B6NP5 (No. 25) was studied in DFT-HSE06, where its calculated smallest direct gap equals 1.716 eV and its median energy of the optical transitions equals 7.546 eV.
Within HSE06@PBE, Zn2GaAl3O8 (Cm) is found to have a calculated smallest direct gap of 4.282 eV.
Within DFT-HSE06, LiCuZnHfS4 (No. 16) (+1% uniaxial strain along [010]) is found to have a calculated smallest direct gap of 2.699 eV, a hole mass (harmonic mean over directions) of 1.371 m_e, an energy relative to the unstrained cell of 0.187 meV/atom and a uniaxial stress, positive in tension of 0.351 GPa.
In4Ga2Te3Se3 (No. 156) (at 8 GPa) was studied in TASK, where its calculated smallest direct gap equals 1.556 eV.
TeP2O6F2 (No. 147) (+1% biaxial strain in the (0001) plane) was studied in HSE06+D3, where its calculated smallest direct gap equals 5.050 eV, its energy relative to the unstrained cell equals 0.247 meV/atom and its mean in-plane stress, positive in tension equals 0.512 GPa.
Within HSE06+D3, LiTaI6 (No. 12) is found to have a calculated smallest direct gap of 1.561 eV.
AgHF2 (No. 194) (+1.6% biaxial strain in the (0001) plane) was studied in DFT-HSE06, where its calculated smallest direct gap equals 3.727 eV, its hole mass (harmonic mean over directions) equals 4.700 m_e, its energy relative to the unstrained cell equals 0.781 meV/atom and its mean in-plane stress, positive in tension equals 0.537 GPa.
Cu2CdGeTe4 (I-42m) (+1.2% biaxial strain in the (001) plane) was studied in DFT-r2SCAN (remark: doubtful: the gap is so narrow that the bands may be crossed or inverted), where its calculated smallest direct gap equals 0.106 eV.
ordered Si0.5Ge0.4Sn0.1 (No. 44) was studied in DFT-HSE06, where its calculated smallest direct gap equals 0.667 eV.
Within DFT-HSE06, PbBiSbB2O7 (No. 146) is found to have a calculated smallest direct gap of 3.826 eV and a hole mass (harmonic mean over directions) of 0.617 m_e.
Li3BiO4 (I-42m) was studied in DD-r²SCANH, where its calculated smallest direct gap equals 3.870 eV.
Within DFT-HSE06, Na2MgSnSSe3 (No. 8) is found to have a calculated smallest direct gap of 2.209 eV.
HfSnPtS6 (P3m1) (on the lattice of HfSnPtSe6) was studied in SCAN+rVV10, where its calculated smallest direct gap equals 1.582 eV.
Within WC, SrMg3PbN4 (No. 8) is found to have a calculated smallest direct gap of 0.267 eV.
CsCl-type CsBr (No. 221) was studied in DD-r²SCANH, where its calculated smallest direct gap equals 7.129 eV. In experiments on CsBr (Pm-3m), the band gap is 7.3 eV.
Within GW (G0W0@r²SCAN), ScSb3Se4Te2 (No. 8) (-3% uniaxial strain along [010], other dimensions held) is found to have a calculated smallest direct gap of 1.188 eV.